Crystal	Symmetry	Case	expt.	Functional	Remark	V/N [Å3/atom]
B2ClBr5	#6	pressure: 4 GPa	-	HSE06+D3	-	24.1
C4H4O2	#4	-	volume = 10.77 Å³/atom (262 K, diffraction)	rVV10	doubtful: two programs disagree under rVV10	9.9
TiNb3Co7Cu	R3m	-3% uniaxial strain along [11-20]	-	MACE-MPA-0 (machine-learned potential)	-	12.7
sodium bismuth disulfide (NaBiS2)	#123	-	-	PBEsol	-	22.4
HfSnS4	#10	-	-	optB88-vdW	-	22.9
L21 VNi2Al	-	-	-	LDA	-	11.4
K2PdZn2Cl8	#12	-	-	PBEsol	-	28.2
IrSbTe	#198	-	-	PBEsol	-	21.9
C10H4Br2N4S4	#14	pressure: 1 GPa	C10H4Br2N4S4 (P21/c) at ambient pressure: volume = 15.41 Å³/atom (296 K, diffraction)	r2SCAN+D3(BJ)	-	14.0
In4Te2SeS	R3m	-	-	r2SCAN+rVV10	-	31.6
Mn3Co	#71	-	-	r²SCAN	-	13.8
Sn3WN6	#36	-	-	PET-OMAD-S (machine-learned potential)	-	12.7
BaSnZrTiO6	#99	-	-	AM05	-	13.9
CoNi3Ge2	#99	-	-	r2SCAN-L	-	12.2
Zr3MoSe6	#148	-	-	SevenNet-l3i5 (machine-learned potential)	-	22.6
MgSc2GeO6	#146	-	-	MACE-MPA-0 (machine-learned potential)	-	10.9